| Crystal | Space group | System | Functional | Result | measured |
|---|---|---|---|---|---|
| NiSi2 | Fm-3m | neutral Si-on-Ni antisite, 24-atom cell | PBEsol | average DOS within approximately ±0.4 eV of the Fermi level 0.290 states/eV per atom | - |
| WMo | Cmmm | (100) surface, 9.4 Å film | PBEsol | surface formation energy 4.0 J/m2 | - |
| orthorhombic SnSe | #62 | 2D sheet, 4 layers thick | r²SCAN+rVV10 | CBM depth below vacuum 3.6 eV | SnSe (orthorhombic (GeS-type, Pnma)): electron affinity 4.03 eV ((100) face, photoemission plus optical absorption) |
| CsRbSe | #129 | - | PBEsol | cell length a 5.744 Å; lattice constant c 24.42 Å; crystal density 3.676 g cm⁻³; mean nearest-neighbor separation 3.512 Å; shortest interatomic contact 3.464 Å | - |
| Mg<sub>2</sub>AuCd (110) | #225 | slab thickness = 7.1 Å | PBE+D3(BJ) | average DOS within approximately ±0.2 eV of the Fermi level 0.367 states/eV per atom | - |
| TiTaCo2Si2 | Pmn21 | (100) surface, 5.5 Å film | PBEsol | mean nearest-neighbor separation 2.354 Å; extent of the slab's atomic coordinates along the surface normal 3.968 Å; shortest interatomic contact 2.258 Å | - |
| In4GaSb3As2 | Cm | - | PBEsol+D3(BJ) | heat of formation -0.1 eV per atom | - |
| AlPO<sub>4</sub> | #82 | tin substituting for aluminum, 1/5 substitution | PBEsol | net spin magnetisation per cell 1 μ_B; highest spin moment of any atom 0.337 μ_B | - |
| epsilon-GaTe | - | 2D sheet, 3 layers thick | PBEsol+D3 | calculated energy gap 0.7 eV | GaTe (C2/m): band gap 1.67 eV (nanostructure, 4 layers, room-temperature photoluminescence peak) |
| Ta<sub>2</sub>TiC<sub>3</sub> | #164 | boron substituting for carbon (next to 6 Ta), 1/12 substitution | PBEsol | cell length a 3.118 Å; lattice constant c 7.619 Å; mean distance between the dopant and its 6 nearest neighbours 2.238 Å; change in cell volume per atom 0.708 % | - |
| NaI | #225 | - | r2SCAN | volume per atom 33 Å³/atom | volume 33.90 Å³/atom (diffraction) |
| O3-NaCoO2 | R-3m | - | B3LYP | calculated widest DOS gap near the Fermi level E<sub>F</sub> 4.167 eV; calculated HOMO-LUMO energy gap ΔE<sub>HL</sub> 4.167 eV | - |